Simulation summary

1. LiSrGaP2 (I-4m2, #119): GGA-PBEsol atomic volume 19 A^3/atom
2. IrPtAu2 (P-6m2, #187): LDA D_calc 20.82 g cm⁻³, ⟨d_NN⟩ 2.752 Å, lattice parameter a 2.752 Å, unit-cell parameter c 9.496 Å, average Ir-site bond length (12 nearest neighbors) 2.797 Å
3. ScGa2AlO6 (R3), +2.4% uniaxial strain along [0001]: GGA-PBEsol mean lateral strain ε_lat -0.515 %
4. ordered In0.125Ga0.875P (P3m1, #156): HSE06@PBE calculated lowest direct band-gap energy E_dir 1.747 eV
5. Cd3S2Te (P3m1, #156): GGA-PBEsol lattice parameter a 4.271 Å, unit-cell parameter c 10.53 Å, D_calc 5.282 g cm⁻³, ⟨d_NN⟩ 2.568 Å
6. Ta2O5 (tantalum(V) oxide) (Cmmm, #65), +1% isotropic strain within the (100) plane: GGA-PBE lattice parameter a 3.845 Å, cell parameter along the b axis 13.28 Å, unit-cell parameter c 3.930 Å, D_calc 7.314 g cm⁻³, ⟨d_NN⟩ 1.956 Å, min. O–1NN distance 1.921 Å; vs experiment: unstrained Ta2O5 (phase not stated): density = 8.2 g/cm³ (printed as specific gravity)
7. cubic cesium lead tribromide: GGA-PBEsol lattice parameter a 5.863 Å, D_calc 4.778 g cm⁻³, ⟨d_NN⟩ 3.174 Å, min. Pb–1NN distance 2.931 Å, longest center-to-vertex distance in the Pb coordination polyhedron 2.931 Å; vs experiment: a = 5.874 Å (cubic perovskite); CsPbBr3 (orthorhombic, Pnma): density = 4.87 g/cm³ (300 K)
8. ordered PbSe0.5Te0.5 (R-3m, #166): GGA-PBEsol D_calc 8.367 g cm⁻³, ⟨d_NN⟩ 3.102 Å, lattice parameter a 4.434 Å, unit-cell parameter c 21.71 Å, average Pb-site bond length (6 nearest neighbors) 3.136 Å
9. WSTe (R3m, #160), +1% isotropic strain within the (0001) plane: GW (G0W0 from PBE) calculated lowest direct band-gap energy E_dir 1.846 eV
10. Fe2Mn (I4/mmm, #139), -1.5% [110] uniaxial strain: GGA-PBEsol (remark: doubtful) lattice parameter a 2.421 Å, unit-cell parameter c 10.63 Å, D_calc 8.889 g cm⁻³, ⟨d_NN⟩ 2.421 Å, min. Fe–1NN distance 2.421 Å, longest center-to-vertex distance in the Fe coordination polyhedron 2.530 Å
11. fct CoPt, spin-paired calculation: AM05 average DOS within approximately ±0.4 eV of the Fermi level 2.072 states/eV per atom
12. BaFCl (P4/nmm, #129), +1.5% isotropic strain within the (001) plane: GGA-PBEsol atomic volume 23 A^3/atom; vs experiment: unstrained BaFCl (P4/nmm): volume = 23.25 Å³/atom (diffraction)
13. ordered Ge0.4Si0.6 (C2/m, #12), +2% (001) biaxial strain, out-of-plane dimension fixed: HSE06@PBE calculated lowest direct band-gap energy E_dir 1.418 eV
14. SnCP2H5I3 (Amm2): r²SCAN lattice parameter a 7.121 Å, cell parameter along the b axis 8.573 Å, D_calc 3.061 g cm⁻³, ⟨d_NN⟩ 1.847 Å
15. WSSe, two-dimensional crystal, -1.5% in-plane biaxial strain: HSE06 calculated lowest direct band-gap energy E_dir 2.601 eV
16. PdRu (P4/mmm, #123): GGA-PBE bulk modulus B_0 237 GPa
17. HgSiNSb (P3m1, #156): MACE-MPA-0 (machine-learned potential) lowest optical-branch frequency at the BZ center (negative for an imaginary mode) 29.44 1/cm
18. TiPtSi2 (Pmn21, #31): GGA-PBEsol formation energy per atom -0.7 eV/atom
19. Ta2VC3 (I4/mmm, #139): GGA-PBE D_calc 11.66 g cm⁻³, ⟨d_NN⟩ 2.155 Å, lattice parameter a 3.109 Å, unit-cell parameter c 13.23 Å, average V-site bond length (6 nearest neighbors) 2.193 Å
20. InAlNSb (P3m1), -1% uniaxial strain along [0001]: PET-OMat-S (machine-learned potential) atomic volume 22 A^3/atom
21. MnTe (manganese(II) telluride) (P63/mmc, #194), -1.5% isotropic strain within the (0001) plane: r²SCAN magnetic moment per atom 0.0 Bohr magnetons per atom
22. α-quartz silicon dioxide (P3221, #154), -2.4% isotropic strain within the (0001) plane: PET-MAD-S 1.6 (machine-learned potential) atomic volume 12 A^3/atom; vs experiment: unstrained SiO2 (P3121): volume = 12.56 Å³/atom (diffraction)
23. ordered Rb0.5Li0.5TaO3 (R32, #155), under 5 GPa: GGA-PBEsol lattice parameter a 5.488 Å, unit-cell parameter c 13.74 Å, D_calc 7.649 g cm⁻³, ⟨d_NN⟩ 2.075 Å, min. Rb–1NN distance 2.622 Å, longest center-to-vertex distance in the Rb coordination polyhedron 2.866 Å
24. Zn3Sb2O8 (C2/c): GGA-PBE formation energy per atom -1.2 eV/atom